When a neutral N vacancy (V_{N}) (site 3 of 4) in Sc5InN6 (No. 10) (simulation box of 24 atoms) is calculated with r2SCAN, the mean outward shift of the defect site's first shell of neighbours is 0.072 Å and the largest shift of a host atom is 0.077 Å.
We ran PBEsol on a Cd substitutional on Al (Cd_{Al}) (next to 12 Al) in ZnAl2 (No. 164) (substituted fraction x = 1/16) and found that its lattice constant a is 2.847 Å, its lattice constant c is 13.55 Å, its mean distance from the doped site to its 12 nearest neighbours is 2.882 Å and its change in volume per atom is 1.724 %.
We ran r2SCAN+D3(BJ) on a sheet of In2SeS (P3m1) (2 layers) and found that its electron affinity is 4.4 eV.
When zinc-blende HfC (No. 216) is calculated with MACE-MPA-0+D3(BJ) (machine-learned potential), the volume is 16 Å³/atom.
When the In3Al2P2As3 (010) surface (No. 8) (8.3 Å thin film) is calculated with r2SCAN, the calculated band gap is 1.6 eV.
When the Ga3As2Sb (010) surface (No. 44) (18.5 Å thin film) is calculated with revPBE, the calculated band gap is 0.7 eV.
When a sheet of WMo2S6 (Cm) (2 layers) is calculated with PBE+D3(BJ), the cleavage energy is 0.6 J/m2.
When a Sr substitutional on Ba (Sr_{Ba}) in double perovskite Ba2CaIrO6 (substituted fraction x = 1/6) is calculated with vdW-DF2 (remark: doubtful), the density of states within about 0.4 eV of the Fermi level is 0.647 states/eV per atom.
We ran PBEsol on a (010) slab of GaAl2P3 (t_film ≈ 12 Å, surface ∥ parent {110}_cubic, outermost P → As) and found that its mean distance to the nearest neighbour is 2.359 Å, its height between the outermost atoms is 10.36 Å and its distance from a replaced site to the nearest atom of the rest of the film is 2.399 Å.
We ran r2SCAN+SOC on TaWMo2 (No. 35) and found that its density of states within about 0.2 eV of the Fermi level is 0.413 states/eV per atom and its mean Fermi velocity is 6.864 10⁵ m/s.
We ran PBE on the WC-type MoN (11-20) surface (8.5 Å thin film) and found that its surface energy is 1.8 J/m2.
When a neutral C vacancy (V_{C}) in cubic Ti2C (simulation box of 24 atoms) is calculated with PW91, the density of states within about 0.4 eV of the Fermi level is 0.744 states/eV per atom.
We ran PBEsol on a neutral Si vacancy (V_{Si}) in TiGeCSi (No. 156) (simulation box of 36 atoms) and found that its density of states within about 0.4 eV of the Fermi level is 0.228 states/eV per atom.
We ran PBEsol on the RuCu2 (001) surface (No. 139) (5.8 Å thin film) and found that its density of states within about 0.2 eV of the Fermi level is 0.891 states/eV per atom.
We ran PET-OMat-S (machine-learned potential) on HfSiS (No. 129) and found that its volume is 17 Å³/atom. In the lab, HfSiS (P4/nmm) shows a volume of 16.52 Å³/atom (diffraction).
When a Ca substitutional on Y (Ca_{Y}) in Y2ScGaN4 (No. 166) (with 12.5% calcium) is calculated with r2SCAN, the calculated widest gap near the Fermi level is 1.110 eV and the calculated gap between filled and empty levels is 0.000 eV.
When MgCdGa4O8 (No. 216) is calculated with LDA, the volume is 11 Å³/atom.
We ran LDA on Fe2AsI (No. 99) (remark: doubtful: it includes the strain energy of another functional's geometry) and found that its energy of formation is 0.0 eV/atom.
We ran r2SCAN on a N substitutional on O (N_{O}) in Mg2ZrO4 (No. 122) (with 12.5% nitrogen) and found that its calculated widest gap near the Fermi level is 1.891 eV and its calculated gap between filled and empty levels is 1.514 eV.
We ran r2SCAN on the RuNi2Si6 (001) surface (No. 71) (11.7 Å thin film) and found that its work function is 5.0 eV.
We ran PBEsol on ScAlO3 (R3c) (remark: without LO-TO splitting) and found that its top optical phonon is 698 cm-1.
When the WMoN2 (11-20) surface (No. 194) (5.6 Å thin film) is calculated with LDA, the density of states within about 0.2 eV of the Fermi level is 0.547 states/eV per atom.
When the (11-20) surface of Li4SSe (R-3m) (4.2 Å film) is calculated with PBE, the mean distance to the nearest neighbour is 2.406 Å, the distance between the film's outermost nuclei is 2.181 Å and the shortest distance between two atoms is 2.384 Å.
When a neutral Ge-on-Pd antisite (Ge_{Pd}) (site 5 of 5) in PtPd5GeSi2 (No. 1) (27 atoms per supercell, pure elements as reference) is calculated with PET-MAD-S 1.6 (machine-learned potential), the defect formation energy is 1.8 eV.
When HfZr2Si3N8 (No. 1) is calculated with PET-OMat-S (machine-learned potential), the bulk modulus is 153 GPa.
When a neutral Ga vacancy (next to 1 Ga and 3 Se) in InGa3TeSe3 (P3m1) (under -0.75% of biaxial strain in the (0001) plane (on the ordered crystal's own axes), 32-atom cell) is calculated with LDA, the calculated gap between filled and empty levels is 0.000 eV.
We ran PBEsol on Pb4SnTe4S (C2/m) and found that its mean distance from Te to its 6 nearest neighbours is 3.193 Å and its mean distance from S to its 6 nearest neighbours is 3.002 Å.
When the BiSb (010) surface (No. 11) (6.7 Å thin film) is calculated with rVV10, the ionization energy is 4.7 eV.
We ran PBE on the PdCd3 (111) surface (No. 221) (9.6 Å thin film) and found that its calculated band gap is 0.0 eV.
We ran revTPSS on the (100) surface of HfSiSe (P4/nmm) (7.2 Å film) and found that its electron affinity is 4.6 eV.
When the AlGa3N4 (010) surface (No. 8) (8.0 Å thin film) is calculated with PBE, the surface energy is 1.8 J/m2.
We ran PET-OMAD-S (machine-learned potential) on the In4AlP2As3 (100) surface (No. 5) (9.4 Å thin film) and found that its surface energy is 0.8 J/m2.